{"compound": "Pd2Au", "space_group": "Fm-3m, No. 225", "method": "r²SCAN", "lattice parameter a [angstrom]": 6.115, "crystal density [g/cm3]": 11.90, "average nearest-neighbor distance ⟨d_NN⟩ [angstrom]": 2.648, "mean interatomic distance between palladium and its 4 nearest neighbouring atoms [angstrom]": 2.648}
{"compound": "Al2GaScN4", "space_group": "R3m, No. 160", "system": "+2.25% biaxial strain in the (0001) plane", "method": "r²SCAN", "lattice parameter a [angstrom]": 3.265, "unit-cell edge length c [angstrom]": 31.38, "crystal density [g/cm3]": 3.864, "average nearest-neighbor distance ⟨d_NN⟩ [angstrom]": 1.941, "shortest Sc–X distance (X in the first shell) [angstrom]": 2.045, "first-shell Sc bond distance (max.) [angstrom]": 2.128}
{"compound": "AlV5", "space_group": "Cmmm, No. 65", "system": "at 10 GPa", "method": "r²SCAN", "lattice parameter a [angstrom]": 4.244, "lattice parameter b [angstrom]": 12.16, "unit-cell edge length c [angstrom]": 2.999, "crystal density [g/cm3]": 6.045, "average nearest-neighbor distance ⟨d_NN⟩ [angstrom]": 2.480, "shortest Al–X distance (X in the first shell) [angstrom]": 2.598}
{"compound": "AlAu2Mg", "space_group": "P4/mmm, No. 123", "method": "r²SCAN", "lattice parameter a [angstrom]": 4.459, "unit-cell edge length c [angstrom]": 3.348, "crystal density [g/cm3]": 11.11, "average nearest-neighbor distance ⟨d_NN⟩ [angstrom]": 2.788}
{"compound": "Sc4CaSrO8", "space_group": "F-43m, No. 216", "method": "HSE06", "lattice parameter a [angstrom]": 9.154, "crystal density [g/cm3]": 3.771, "average nearest-neighbor distance ⟨d_NN⟩ [angstrom]": 2.149, "shortest Sr–X distance (X in the first shell) [angstrom]": 2.302, "first-shell Sr bond distance (max.) [angstrom]": 2.302}
{"compound": "YLaSb", "space_group": "P4/nmm, No. 129", "method": "r²SCAN", "lattice parameter a [angstrom]": 4.618, "unit-cell edge length c [angstrom]": 8.846, "crystal density [g/cm3]": 6.155, "average nearest-neighbor distance ⟨d_NN⟩ [angstrom]": 3.303, "mean interatomic distance between antimony and its 9 nearest neighbouring atoms [angstrom]": 3.329}
{"compound": "Ga2In2STe3", "space_group": "P3m1, No. 156", "method": "rVV10", "lattice parameter a [angstrom]": 4.173, "unit-cell edge length c [angstrom]": 16.93, "crystal density [g/cm3]": 5.100, "average nearest-neighbor distance ⟨d_NN⟩ [angstrom]": 2.669}
{"compound": "B5N4P", "space_group": "I-4", "system": "+1.6% uniaxial strain along [001]", "method": "r²SCAN", "lattice parameter a [angstrom]": 6.032, "unit-cell edge length c [angstrom]": 3.884, "crystal density [g/cm3]": 3.315, "average nearest-neighbor distance ⟨d_NN⟩ [angstrom]": 1.622, "shortest B–X distance (X in the first shell) [angstrom]": 1.593, "first-shell B bond distance (max.) [angstrom]": 1.845}
{"compound": "Ge3O4", "space_group": "P2_1/c, No. 14", "system": "+0.75% uniaxial strain along [001]", "method": "r2SCAN+rVV10", "lattice parameter a [angstrom]": 7.483, "lattice parameter b [angstrom]": 4.472, "unit-cell edge length c [angstrom]": 5.347, "crystal density [g/cm3]": 5.243, "average nearest-neighbor distance ⟨d_NN⟩ [angstrom]": 1.887, "shortest Ge–X distance (X in the first shell) [angstrom]": 1.885}
{"compound": "Si4C3Ge", "space_group": "P-43m, No. 215", "system": "at 6 GPa", "method": "r²SCAN", "lattice parameter a [angstrom]": 4.607, "crystal density [g/cm3]": 3.753, "average nearest-neighbor distance ⟨d_NN⟩ [angstrom]": 1.971, "shortest Ge–X distance (X in the first shell) [angstrom]": 2.175, "first-shell Ge bond distance (max.) [angstrom]": 2.175, "volume strain ε_V [%]": -3.350}
{"compound": "Co4Cs2Se3S", "space_group": "Amm2, No. 38", "method": "PBEsol", "lattice parameter a [angstrom]": 5.382, "lattice parameter b [angstrom]": 5.381, "unit-cell edge length c [angstrom]": 14.09, "crystal density [g/cm3]": 6.271, "average nearest-neighbor distance ⟨d_NN⟩ [angstrom]": 2.468}
{"compound": "anti-CdI2-type dititanium oxide", "space_group": "P-3m1, No. 164", "lab value": "a = 2.959, c = 4.845 Å (hexagonal), density 5 g/cm³ (hexagonal, X-ray density)", "method": "r²SCAN", "lattice parameter a [angstrom]": 2.953, "unit-cell edge length c [angstrom]": 4.810, "crystal density [g/cm3]": 5.109, "average nearest-neighbor distance ⟨d_NN⟩ [angstrom]": 2.139, "shortest O–X distance (X in the first shell) [angstrom]": 2.139, "first-shell O bond distance (max.) [angstrom]": 2.139}
{"compound": "ZnFeLa2O6", "space_group": "R-3, No. 148", "system": "at 15 GPa", "method": "PBEsol", "lattice parameter a [angstrom]": 5.371, "unit-cell edge length c [angstrom]": 12.77, "crystal density [g/cm3]": 7.734, "average nearest-neighbor distance ⟨d_NN⟩ [angstrom]": 1.959, "shortest La–X distance (X in the first shell) [angstrom]": 2.388, "first-shell La bond distance (max.) [angstrom]": 2.670}
{"compound": "SrTa2S5O", "space_group": "Cm", "system": "+2% uniaxial strain along [001]", "method": "r²SCAN", "lattice parameter a [angstrom]": 6.250, "lattice parameter b [angstrom]": 10.21, "unit-cell edge length c [angstrom]": 6.413, "crystal density [g/cm3]": 5.103, "average nearest-neighbor distance ⟨d_NN⟩ [angstrom]": 2.285, "shortest S–X distance (X in the first shell) [angstrom]": 2.419}
{"compound": "B20 RuGe", "space_group": "P2_13, No. 198", "lab value": "a = 4.85 Å (cubic)", "method": "r²SCAN", "lattice parameter a [angstrom]": 4.857, "crystal density [g/cm3]": 10.07, "average nearest-neighbor distance ⟨d_NN⟩ [angstrom]": 2.451, "shortest Ru–X distance (X in the first shell) [angstrom]": 2.451, "first-shell Ru bond distance (max.) [angstrom]": 2.974}
{"compound": "SiSSe", "space_group": "Ima2, No. 46", "system": "+1% biaxial strain in the (010) plane", "lab value": "unstrained SiSSe (phase not stated): density 2.67 g/cm³ (orthorhombic, shock-synthesised, X-ray density)", "method": "HSE06+D3", "lattice parameter a [angstrom]": 5.737, "lattice parameter b [angstrom]": 10.37, "unit-cell edge length c [angstrom]": 5.785, "crystal density [g/cm3]": 2.686, "average nearest-neighbor distance ⟨d_NN⟩ [angstrom]": 2.181, "shortest Se–X distance (X in the first shell) [angstrom]": 2.271}
{"compound": "half-Heusler NiScSb", "space_group": "F-43m, No. 216", "lab value": "a = 6.07 Å (X-ray diffraction)", "method": "r²SCAN", "lattice parameter a [angstrom]": 6.084, "crystal density [g/cm3]": 6.649, "average nearest-neighbor distance ⟨d_NN⟩ [angstrom]": 2.634, "mean interatomic distance between nickel and its 8 nearest neighbouring atoms [angstrom]": 2.634}
{"compound": "Lu4Ba3O9", "space_group": "R32, No. 155", "method": "r²SCAN", "lattice parameter a [angstrom]": 5.999, "unit-cell edge length c [angstrom]": 24.89, "crystal density [g/cm3]": 8.063, "average nearest-neighbor distance ⟨d_NN⟩ [angstrom]": 2.269, "shortest O–X distance (X in the first shell) [angstrom]": 2.155, "first-shell O bond distance (max.) [angstrom]": 2.359}
{"compound": "Ba4SbICl4", "space_group": "Cm", "method": "r²SCAN", "lattice parameter a [angstrom]": 19.16, "lattice parameter b [angstrom]": 4.930, "unit-cell edge length c [angstrom]": 8.257, "crystal density [g/cm3]": 4.004, "average nearest-neighbor distance ⟨d_NN⟩ [angstrom]": 3.201, "conventional unit-cell parameter β [deg]": 91.52}
{"compound": "VNb3Ta2N6", "space_group": "P-6m2, No. 187", "method": "r²SCAN", "lattice parameter a [angstrom]": 2.938, "unit-cell edge length c [angstrom]": 16.55, "crystal density [g/cm3]": 10.41, "average nearest-neighbor distance ⟨d_NN⟩ [angstrom]": 2.179}
{"compound": "GeSi3", "space_group": "P-4m2, No. 115", "system": "+1.5% biaxial strain in the (001) plane", "method": "r²SCAN", "lattice parameter a [angstrom]": 3.942, "unit-cell edge length c [angstrom]": 5.426, "crystal density [g/cm3]": 3.090, "average nearest-neighbor distance ⟨d_NN⟩ [angstrom]": 2.385, "shortest Si–X distance (X in the first shell) [angstrom]": 2.377, "first-shell Si bond distance (max.) [angstrom]": 2.409}
{"compound": "NiSr2BaO4", "space_group": "C2/c, No. 15", "system": "at 7.5 GPa", "method": "HSE06", "lattice parameter a [angstrom]": 11.19, "lattice parameter b [angstrom]": 7.488, "unit-cell edge length c [angstrom]": 6.562, "crystal density [g/cm3]": 5.910, "average nearest-neighbor distance ⟨d_NN⟩ [angstrom]": 2.171, "shortest Sr–X distance (X in the first shell) [angstrom]": 2.519}
{"compound": "Hf4C2SbTe", "space_group": "P-6m2, No. 187", "method": "r²SCAN", "lattice parameter a [angstrom]": 3.476, "unit-cell edge length c [angstrom]": 13.35, "crystal density [g/cm3]": 11.73, "average nearest-neighbor distance ⟨d_NN⟩ [angstrom]": 2.481}
{"compound": "SrBa2SiCl2", "space_group": "Immm, No. 71", "method": "r²SCAN", "lattice parameter a [angstrom]": 4.804, "lattice parameter b [angstrom]": 6.361, "unit-cell edge length c [angstrom]": 13.60, "crystal density [g/cm3]": 3.686, "average nearest-neighbor distance ⟨d_NN⟩ [angstrom]": 3.180, "mean interatomic distance between barium and its 6 nearest neighbouring atoms [angstrom]": 3.295}
{"compound": "RhNb5", "space_group": "P2/m, No. 10", "method": "r²SCAN", "lattice parameter a [angstrom]": 4.603, "lattice parameter b [angstrom]": 3.270, "unit-cell edge length c [angstrom]": 7.224, "crystal density [g/cm3]": 9.139, "average nearest-neighbor distance ⟨d_NN⟩ [angstrom]": 2.781, "mean interatomic distance between rhodium and its 8 nearest neighbouring atoms [angstrom]": 2.803}
{"compound": "NbRuIrCo", "space_group": "Pmmm", "system": "+0.8% biaxial strain in the (001) plane", "method": "r²SCAN", "lattice parameter a [angstrom]": 3.793, "lattice parameter b [angstrom]": 3.824, "unit-cell edge length c [angstrom]": 3.826, "crystal density [g/cm3]": 13.32, "average nearest-neighbor distance ⟨d_NN⟩ [angstrom]": 2.693, "shortest Nb–X distance (X in the first shell) [angstrom]": 2.693}
{"compound": "α-cristobalite silica", "lab value": "a = 4.972, c = 6.922 Å (α-cristobalite), density 2.26 g/cm³ (cristobalite, X-ray density, phase in fly ash sintered at 1200 C, X-ray diffraction)", "method": "PBEsol", "lattice parameter a [angstrom]": 5.047, "unit-cell edge length c [angstrom]": 7.038, "crystal density [g/cm3]": 2.226, "average nearest-neighbor distance ⟨d_NN⟩ [angstrom]": 1.620}
{"compound": "Pd2In3", "space_group": "P-3m1", "system": "-1% uniaxial strain along [11-20]", "lab value": "unstrained Pd2In3 (P-3m1): a = 4.537, c = 5.508 Å", "method": "r²SCAN", "remark": "doubtful: the k-mesh, or the interpolation on it, may be too coarse", "lattice parameter a [angstrom]": 4.552, "unit-cell edge length c [angstrom]": 5.587}
{"compound": "PtBe5", "space_group": "F-43m, No. 216", "lab value": "a = 5.971 Å (single crystal, single-crystal X-ray diffraction)", "method": "r²SCAN", "lattice parameter a [angstrom]": 5.963, "crystal density [g/cm3]": 7.522, "average nearest-neighbor distance ⟨d_NN⟩ [angstrom]": 2.224, "shortest Be–X distance (X in the first shell) [angstrom]": 2.100, "first-shell Be bond distance (max.) [angstrom]": 2.582}
{"compound": "HgMgTe2", "space_group": "P-4m2, No. 115", "system": "+0.5% biaxial strain in the (001) plane", "method": "HSE06", "lattice parameter a [angstrom]": 4.647, "unit-cell edge length c [angstrom]": 6.417, "crystal density [g/cm3]": 5.754, "average nearest-neighbor distance ⟨d_NN⟩ [angstrom]": 2.812, "shortest Te–X distance (X in the first shell) [angstrom]": 2.801, "first-shell Te bond distance (max.) [angstrom]": 2.846}
{"compound": "strontium telluride", "space_group": "P6_3/mmc, No. 194", "system": "at 4.5 GPa", "lab value": "SrTe (rock-salt, Fm-3m) at ambient pressure: density 4.83 g/cm³", "method": "HSE06", "lattice parameter a [angstrom]": 4.476, "unit-cell edge length c [angstrom]": 7.876, "crystal density [g/cm3]": 5.231, "average nearest-neighbor distance ⟨d_NN⟩ [angstrom]": 3.249, "shortest Te–X distance (X in the first shell) [angstrom]": 3.249, "first-shell Te bond distance (max.) [angstrom]": 3.249}
{"compound": "ZnBe3S2Se2", "space_group": "R3m, No. 160", "system": "-4.5% biaxial strain in the (0001) plane", "method": "r²SCAN", "lattice parameter a [angstrom]": 3.473, "unit-cell edge length c [angstrom]": 36.60, "crystal density [g/cm3]": 4.098, "average nearest-neighbor distance ⟨d_NN⟩ [angstrom]": 2.152, "shortest Be–X distance (X in the first shell) [angstrom]": 2.092, "first-shell Be bond distance (max.) [angstrom]": 2.215}